{"formula": "Rh6PbGe", "sg": "P-6m2", "xc": "optB88-vdW", "computed energy band gap [eV]": 0.00}
{"formula": "orthorhombic VTi₃Si₄", "sg": "Pmmm, orthorhombic", "case": "(001)-plane biaxial strain: +0.5%", "xc": "PBEsol", "lattice parameter along the a axis [Å]": 3.517, "length of lattice vector b [Å]": 4.205, "c-axis lattice parameter [Å]": 7.485, "ρ_calc [g/cm3]": 4.603, "mean nearest-neighbor separation [Å]": 2.555, "shortest center-to-vertex distance in the V coordination polyhedron [Å]": 2.538}
{"formula": "In2SeS", "sg": "P-6m2", "xc": "PBE+D3", "conduction-band effective mass [m₀]": 0.09}
{"formula": "orthorhombic CdZnF₄", "sg": "Cmmm, orthorhombic", "xc": "SevenNet-0 (machine-learned potential)", "formation energy per atom [eV per atom]": -2.21}
{"formula": "TaReS₂Se₂", "case": "2D sheet", "xc": "PW91", "VBM depth below vacuum [eV]": 5.47}
{"formula": "cubic HfZrFeAl", "sg": "F-43m, cubic", "xc": "PET-OMat-S (machine-learned potential)", "remark": "without LO-TO splitting", "highest Γ-point phonon frequency [cm⁻¹]": 279}
{"formula": "orthorhombic Al₈As₇Bi", "sg": "Pmm2, orthorhombic", "xc": "GFN1-xTB (tight binding)", "atomic volume [Å³ per atom]": 23.5}
{"formula": "orthorhombic Mg₂Zn₂SeTe₃", "sg": "Fmm2, orthorhombic", "case": "-0.5% [100] uniaxial strain", "xc": "LDA", "atomic volume [Å³ per atom]": 28.3}
{"formula": "Gd2Fe14Al3", "sg": "R-3m", "xc": "PBE+U", "lattice parameter along the a axis [Å]": 8.496, "c-axis lattice parameter [Å]": 12.64}
{"formula": "monoclinic Cu₂NI", "sg": "C2, monoclinic", "xc": "PBE+D3", "atomic volume [Å³ per atom]": 20.1}
{"formula": "trigonal Li₂AlGa₂As", "sg": "P3m1, trigonal", "xc": "PET-OMat-S (machine-learned potential)", "atomic volume [Å³ per atom]": 18.3}
{"formula": "MgSiN2", "sg": "P3m1", "case": "+1.5% biaxial strain in the (0001) plane", "xc": "SevenNet-l3i5 (machine-learned potential)", "elastic strain energy [meV per atom]": 5.998, "mean in-plane stress σ_∥ (positive = tensile) [GPa]": 5.559}
{"formula": "monoclinic Li₃CuF₆", "sg": "P2₁/c, monoclinic", "xc": "PBE", "closest interatomic contact involving copper [Å]": 1.918}
{"formula": "cubic Ca₂OsGaO₆", "sg": "Fm-3m, cubic", "xc": "r2SCAN", "remark": "not the ground state", "ρ_calc [g/cm3]": 6.292, "mean nearest-neighbor separation [Å]": 2.088, "lattice parameter along the a axis [Å]": 7.721, "average of the 12 shortest interatomic distances from the Ca site [Å]": 2.730}
{"formula": "orthorhombic YNbO₄", "sg": "Cmmm, orthorhombic", "case": "at 5 GPa", "xc": "LDA", "hole eff. mass (directional harmonic avg.) [m₀]": 2.204}
{"formula": "trigonal CdZnSeTe", "sg": "P3m1, trigonal", "case": "-1.5% [1-100] uniaxial strain", "xc": "PBE", "average strain perpendicular to the loading direction [%]": 0.456}
{"formula": "rhombohedral Ni₃SeO₆", "sg": "R3, rhombohedral", "case": "in the Ni₃TeO₆ lattice", "xc": "PBE0", "magnetic moment [Bohr magnetons per atom]": 0.20}
{"formula": "trigonal CdSiCTe", "sg": "P3m1, trigonal", "xc": "MACE-MPA-0 (machine-learned potential)", "bulk modulus B [GPa]": 51}
{"formula": "CuAu-ordered AlGaN2", "sg": "P-4m2", "case": "+2% biaxial strain in the (001) plane", "xc": "r²SCAN+D3(BJ)", "elastic strain energy [meV per atom]": 7.330, "mean in-plane stress σ_∥ (positive = tensile) [GPa]": 5.310}
{"formula": "tetragonal Li₂BaSrH₆", "sg": "P4/mmm, tetragonal", "xc": "PET-MAD-S 1.6 (machine-learned potential)", "elastic stiffness c44 [GPa]": 48.84}
{"formula": "Sr2ZrSnO6", "sg": "P4/m", "xc": "HSE06", "computed lowest direct band-gap energy E_dir [eV]": 5.678}
{"formula": "monoclinic Rh₂AuAg", "sg": "P2/m, monoclinic", "xc": "AM05", "remark": "doubtful: it includes the strain energy of another functional's geometry", "formation energy per atom [eV per atom]": 0.22}
{"formula": "orthorhombic In₄PAs₃", "sg": "Pmm2, orthorhombic", "case": "(001)-plane biaxial strain: +3.6%", "xc": "PET-OMat-S (machine-learned potential)", "atomic volume [Å³ per atom]": 29.7}
{"formula": "In4Al2As3Sb3", "sg": "P3m1", "case": "+0.8% uniaxial strain along [11-20]", "xc": "PBEsol", "elastic strain energy [meV per atom]": 0.305, "uniaxial tensile stress (negative in compression) [GPa]": 0.484}
{"formula": "tetragonal PbTiO₃", "case": "(001)-plane biaxial strain: +1.6%", "xc": "revTPSS", "computed energy band gap [eV]": 1.65}
{"formula": "ZrS₂", "case": "2D sheet, in the TaS₂ lattice", "xc": "PW91+SOC", "density of states N(E) averaged over approximately E_F ± 0.2 eV [states/eV per atom]": 0.186}
{"formula": "A15 V₃Pt", "sg": "Pm-3n, cubic", "case": "+3% (110) biaxial strain, out-of-plane dimension fixed", "xc": "PBE", "remark": "doubtful", "elastic strain energy [meV per atom]": 35.61}
{"formula": "rhombohedral Pb₂NbTiO₆", "sg": "R3m, rhombohedral", "xc": "r2SCAN", "density of states N(E) averaged over approximately E_F ± 0.2 eV [states/eV per atom]": 0.263}
{"formula": "Cs₂SnI₆ double perovskite", "xc": "HSEsol", "computed lowest direct band-gap energy E_dir [eV]": 0.653}
{"formula": "tetragonal BaHgAsF", "sg": "P4/nmm, tetragonal", "xc": "r2SCAN", "formation energy per atom [eV per atom]": -1.92}
{"formula": "tetragonal Ba₂SrSn₃O₉", "sg": "P4/mmm, tetragonal", "case": "(001)-plane biaxial strain: +1.5%", "xc": "rigid-ion Morse (force field)", "atomic volume [Å³ per atom]": 14.1}
{"formula": "cubic TiC", "xc": "revPBE", "atomic volume [Å³ per atom]": 10.3, "measured": "volume = 10.13 Å³/atom (diffraction)"}